Simulation summary

compound & space group & case & method & remark & total (electronic + ionic) dielectric constant & lab value \\
\hline
In3AlP4 & P-43m & +1.2% biaxial strain in the (001) plane & r2SCAN & - & 11.9 & - \\
LiH & Fm-3m, cubic & uniaxially strained by -0.8% along [111] & PBEsol+D3(BJ) & - & 12.8 & unstrained LiH (Fm-3m): static permittivity = 12.9 \\
w-BN & P6$_3$mc, hexagonal & (10-10) in-plane biaxial strain of +1.5% & PBEsol & - & 7.0 & unstrained BN (hexagonal, P63/mmc): static permittivity = 4.1 (ceramic) \\
ordered WS$_{1.5}$Se$_{0.5}$ & P3m1, trigonal & (0001) in-plane biaxial strain of +0.5% & PBE+D3(BJ) & - & 12.2 & - \\
ScAl$_3$O$_6$ & R3, rhombohedral & - & PBEsol & - & 12.9 & - \\
ordered GaP$_{0.6}$As$_{0.4}$ & Imm2, orthorhombic & - & PBEsol & doubtful & 13.7 & - \\
ordered Hf$_{0.25}$Zr$_{0.25}$Ti$_{0.5}$O$_2$ & Cm, monoclinic & - & PBEsol & - & 20.5 & - \\
Pb2ZrTiO6 & R3m & - & PBEsol & - & 140.4 & PbZr0.5Ti0.5O3 (alloy): static permittivity = 1800 \\
K2NiF4-type Ca$_2$SiO$_4$ & - & (110) in-plane biaxial strain of -1% & PBEsol & - & 15.0 & - \\
Al$_3$P$_2$As & P3m1, trigonal & in the unit cell of Ga$_3$P$_2$As & PBEsol & - & 10.8 & - \\
gamma-Si$_3$N$_4$ & - & - & PBE & - & 12.8 & Si3N4 (phase not stated): static permittivity = 7 (298 K) \\
Sc$_2$GaN$_3$ & P-3m1, trigonal & - & PBE & - & 51.6 & - \\